Computed values

| Formula | Symmetry | System | Method | Remark | Result | observed |
|---|---|---|---|---|---|---|
| Hf<sub>2</sub>SSe<sub>3</sub> | P2/m | nanosheet, 1L | HSE06+D3 | - | computed smallest valence-to-conduction band gap at the same k-point 1.427 eV; hole effective mass (harmonic mean over directions) 0.202 m_e | bulk Hf2SSe3 (alloy, P-3m1): band gap 1.35 eV (300 K, optical absorption edge) |
| Cu2TiTe3 | P21/m | sheet, 2 layers | HSE12s | doubtful | computed smallest valence-to-conduction band gap at the same k-point 0.460 eV | - |
| Ga<sub>4</sub>BAs<sub>3</sub>Sb<sub>2</sub> | R3m | - | DFT-HSE06 | - | computed smallest valence-to-conduction band gap at the same k-point 0.424 eV; hole effective mass (harmonic mean over directions) 0.161 m_e | - |
| (100) Rb<sub>2</sub>HOCl surface | P2<sub>1</sub>/m | 12.5-Å-thick slab | DFT-HSE06 | - | computed smallest valence-to-conduction band gap at the same k-point 4.607 eV | - |
| SrN6 | Fddd | (010) surface, 11.5 Å film | DFT-r2SCAN | - | computed smallest valence-to-conduction band gap at the same k-point 4.061 eV | - |
| (100) Ga<sub>2</sub>MgGeN<sub>4</sub> surface | I-42m | 4.6-Å-thick slab | DFT-HSE06 | - | computed smallest valence-to-conduction band gap at the same k-point 0.273 eV | - |
| GeP | R3m | sheet, 3 layers | rVV10 | doubtful: the gap is so narrow that the bands may be crossed or inverted | computed smallest valence-to-conduction band gap at the same k-point 0.925 eV | bulk GeP (C2/m): band gap 0.9 eV |
| (001) silver(I) sulfite surface | P2<sub>1</sub>/c | 9.4-Å-thick slab | r²SCAN+D4 | - | computed smallest valence-to-conduction band gap at the same k-point 3.327 eV | bulk Ag2SO3 (P21/c): optical gap 3.31 eV (powder, UV-vis diffuse reflectance) |
| CaZnO2 | P3121 | (10-10) surface, 11.0 Å film | PBEsol+D3(BJ) | - | computed smallest valence-to-conduction band gap at the same k-point 2.478 eV | - |
| (010) Zn<sub>3</sub>MgO<sub>4</sub> surface | Cmcm | 7.8-Å-thick slab | DFT (LDA) | - | computed smallest valence-to-conduction band gap at the same k-point 0.455 eV | Mg0.25Zn0.75O (alloy, wurtzite, P63mc): band gap 3.8 eV (film, 300 K, optical absorption) |
| (010) PdCsBr<sub>3</sub> surface | C2/m | 21.4-Å-thick slab | mBEEF | - | computed smallest valence-to-conduction band gap at the same k-point 1.874 eV | - |
| SnPO3F | P21/c | - | r²SCAN+rVV10 | - | computed smallest valence-to-conduction band gap at the same k-point 3.681 eV | - |